According to DFT-PBEsol, tetragonal Au4 Pt1 [I4/m] has an average volume per atom of 17 Å³ per atom.

According to r2SCAN+D3(BJ)-ATM, orthorhombic KO (dipotassium peroxide) [Cmce] has an average volume per atom of 19 Å³ per atom. As measured, it has a volume of 19.10 Å³/atom (diffraction).